First-principles data

HSE06 gives Ta₃Nb₅Pb (Imm2, No. 44) a V/N of 19 Å³ per atom.

rev-vdW-DF2 predicts that ZrTaNb4W2S16 (Amm2) has a V/N of 19 Å³ per atom.

r2SCAN+rVV10 gives Be₆NiZn (R3̄m, No. 166) a V/N of 9 Å³ per atom.

PET-OMat-S (machine-learned potential) gives Nb2Co3Ge (P63/mmc) a V/N of 13 Å³ per atom.

PBEsol gives MgZr₄Rh₅ (P4/mmm, No. 123) a V/N of 17 Å³ per atom.

MACE-MPA-0 (machine-learned potential) gives Lu₄CO₃ (Pm3̄m, No. 221) a V/N of 13 Å³ per atom.

HSE06 predicts that Sc₂Ag₃ (I4/mmm, No. 139) has a V/N of 19 Å³ per atom.

PBEsol gives TiAg₅ (P4/mmm, No. 123) a V/N of 17 Å³ per atom.

SevenNet-0 (machine-learned potential) gives Co2Ni2Ru3 (Cm) a V/N of 12 Å³ per atom.

r2SCAN gives Mn₄Co₅Pd (P4/mmm, No. 123) a V/N of 12 Å³ per atom.

PBEsol gives Fr₅Br₄I (Immm, No. 71) a V/N of 51 Å³ per atom.

PBEsol predicts that CsAuTe (Pmma, No. 51) has a V/N of 38 Å³ per atom. In the lab, it shows a volume of 39.55 Å³/atom (diffraction).

r2SCAN predicts that Ta₃NbRu₅Co (Cm, No. 8) has a V/N of 15 Å³ per atom.

PET-MAD-S 1.6 (machine-learned potential) predicts that SrMgAgAuZn (C2, No. 5) has a V/N of 23 Å³ per atom.

PBEsol gives CaCu₂Al (P6₃/mmc, No. 194) a V/N of 19 Å³ per atom.

PBEsol gives SrAu2SiSe4 (I222) a V/N of 25 Å³ per atom.